| Crystal | Space group | System | Functional | Mean atomic volume [Å3/atom] | experiment |
|---|---|---|---|---|---|
| Ca0.75Tm0.25Ni2Ge2 | No. 139 | random solid solution | r²SCAN | 16.1 | - |
| Ba0.25Sr0.75Cu2O2 | No. 141 | random solid solution | r²SCAN | 15.1 | - |
| Ti2In0.25Ga0.75N | P63/mmc | random alloy | r²SCAN | 13.2 | - |
| rankinite (tricalcium disilicate) | - | - | r²SCAN | 13.4 | volume = 13.51 Å³/atom (diffraction) |
| W0.119Mo0.881S2 | No. 194 | random solid solution | r2SCAN+rVV10 | 18.1 | - |
| Ga0.75Fe0.25As | No. 216 | random solid solution | r²SCAN | 22.5 | - |
| MgPdGa | P-62m | - | r²SCAN | 16.3 | - |
| Al0.5Zr0.5B2 | No. 191 | random solid solution | r²SCAN | 9.5 | - |
| rock-salt LaTe | Fm-3m | - | r2SCAN+rVV10 | 33.7 | volume = 33.32 Å³/atom (diffraction) |
| ScS0.733As0.267 | Fm-3m | random alloy | r²SCAN | 18.4 | - |
| L12 MnZn3 | No. 221 | - | r²SCAN | 13.8 | volume = 14.38 Å³/atom (diffraction) |
| Al0.633Ga0.367N | No. 186 | random solid solution | r²SCAN | 10.8 | - |